Crystal & Space group & System & Theory & Result & experiment \\
\hline
La$_3$Ti$_2$N$_3$O$_4$ & I$\bar{4}$m2 & at a pressure of 4 GPa & PBEsol0 & calculated min. direct gap 2.863 eV & - \\
ordered LiTa$_{0.5}$Nb$_{0.5}$O$_3$ & R3 & uniaxial strain ∥ [0001]: -2.25% & HSE06@PBE & calculated min. direct gap 5.564 eV & - \\
Zn$_3$S$_2$Se & Imm2 & under biaxial strain of -1% in the (010) plane & PBE0@PBE & calculated min. direct gap 3.657 eV & - \\
ordered W$_{0.25}$Mo$_{0.75}$S$_{0.5}$Se$_{1.5}$ & Cm & - & GLLB-SC & calculated min. direct gap 1.683 eV & - \\
gamma-HMnO$_2$ & P2$_1$/c & at a pressure of 4 GPa & HSE06 & calculated min. direct gap 3.219 eV; largest local spin magnetic moment μ$_{spin}$ 3.748 μ_B & - \\
2H-Si$_{0.5}$Ge$_{0.5}$ & - & +2.4% biaxial strain parallel to (10$\bar{1}$0), zero out-of-plane strain & PBE0 & calculated min. direct gap 1.606 eV & - \\
ordered Ge$_{0.5}$Si$_{0.5}$C & R3m & under biaxial strain of -0.5% in the (11$\bar{2}$0) plane & GLLB-SC & calculated min. direct gap 3.722 eV & - \\
ordered AlSe$_{0.75}$S$_{0.25}$ & P3m1 & +1% uniaxial deformation along [11$\bar{2}$0], cell otherwise fixed & PBE+D3(BJ) & calculated min. direct gap 2.127 eV & - \\
CuPt-ordered InGaP2 & R3m & - & HSE06@PBE & calculated min. direct gap 1.478 eV & band gap = 1.8 eV (spontaneously ordered sample, approximate value) \\
PbBaZr$_2$O$_6$ & P4/mmm & uniaxial strain ∥ [100]: -1% & HSE06 & calculated min. direct gap 4.778 eV & - \\
BiSbO$_4$ & Cmmm & +2.4% uniaxial deformation along [010], cell otherwise fixed & GW (G0W0 from PBE) & calculated min. direct gap 2.754 eV & - \\
rutile TiO$_2$ & - & under biaxial strain of -1% in the (001) plane & GW (G0W0 from PBE) & calculated min. direct gap 3.261 eV & unstrained TiO2 (rutile, P42/mnm): smallest direct gap = 3.2 eV \\
theta-Al$_2$O$_3$ & - & - & HSE06+D3(BJ) & calculated min. direct gap 6.563 eV & Al2O3 (α, R-3c): band gap = 8.7 eV (single crystal) \\
CdInAlO$_4$ & R3m & under biaxial strain of +1.6% in the (11$\bar{2}$0) plane & revPBE+D3 & calculated min. direct gap 1.069 eV & - \\
InGaAlN$_3$ & Cc & under biaxial strain of +1.2% in the (100) plane & HSE06@PBE & calculated min. direct gap 2.707 eV & - \\
zinc-blende GaSb & F-43m & - & B3PW91 & calculated min. direct gap 0.633 eV & band gap = 0.81 eV (zincblende, 4 K) \\
InGaSe2 & - & sheet, +3% biaxial strain in its plane & HSE06@PBE & calculated min. direct gap 2.037 eV & - \\
β-Si$_3$N$_4$ & - & under biaxial strain of -2.4% in the (10$\bar{1}$0) plane & HSE06@PBE & calculated min. direct gap 6.363 eV & unstrained Si3N4 (Fd-3m): band gap = 5.05 eV \\
cassiterite (SnO$_2$) & - & applied [100]–[001] shear of +3.6% & GLLB-SC & calculated min. direct gap 3.007 eV & unstrained SnO2 (P42/mnm): band gap = 3.54 eV \\
ordered YTa$_{0.5}$Nb$_{0.5}$O$_4$ & P$\bar{4}$m2 & under biaxial strain of -1% in the (100) plane & HSE06@PBE & calculated min. direct gap 4.319 eV & - \\
ZrO2 & P42/nmc & at 3 GPa & GW (G0W0 from LDA) & calculated min. direct gap 5.892 eV & ZrO2 (tetragonal, P42/nmc): smallest direct gap = 5.87 eV (film, nanostructure, 5 nm layers in Al2O3 nanolaminate, Al2O3 absorption subtracted, optical transmission and reflection) \\
Ga2Al2GeO8 & C2/m & +1% uniaxial strain along [010] & AM05 & calculated min. direct gap 2.998 eV & - \\
Li2H6SeSO10 & P1 & +1.6% equibiaxial strain in (010), other strain components zero & HSEsol & calculated min. direct gap 6.022 eV & - \\
InGaN2 & Pmc21 & +0.75% uniaxial strain along [010] & LAK & calculated min. direct gap 1.192 eV & In0.5Ga0.5N (alloy, wurtzite, P63mc): band gap = 1.75 eV (film, 295 K, optical absorption) \\